formula  space group  method  bulk modulus B [GPa]  experimental value
orthorhombic erbium monosilicide  Cmcm  r2SCAN meta-GGA  99  -
tetragonal CdFSbSr  P4/nmm  r²SCAN+rVV10  50  -
trigonal IInMgO6  P321  r²SCAN+rVV10  152  -
Mg2IrAl2  P4/nmm  DFT (PBEsol)  78  -
hexagonal WO3  P6/mmm  r2SCAN meta-GGA  194  WO3 (P21/c): bulk modulus = 27 GPa
hexagonal AlHf3Nb2Sn3  P6_3/mcm  r2SCAN meta-GGA  137  -
monoclinic Al3CuNi  P2/m  r2SCAN meta-GGA  133  -
triclinic BiHf2O8Y  P1  r2SCAN meta-GGA  143  -
hexagonal zirconium(III) nitride  P6_3/mmc  r2SCAN meta-GGA  258  ZrN (Fm-3m): bulk modulus = 216 GPa (single crystal, from measured single-crystal elastic constants)
La2Ru2Si2O  P-4m2  DFT (PBEsol)  92  -
BiScHf2O8  P2  DFT (PBEsol)  143  -
Sr2InSbO6  P21/c  r2SCAN meta-GGA  153  -
triclinic MoO12Te3  P-1  r²SCAN+rVV10  104  -
tetragonal AlNi3PtTi  I4/mmm  r2SCAN meta-GGA  209  -
monoclinic GaN3TiZn  Cc  r2SCAN meta-GGA  178  -
V2ReCo  P4/mmm  r2SCAN meta-GGA  252  -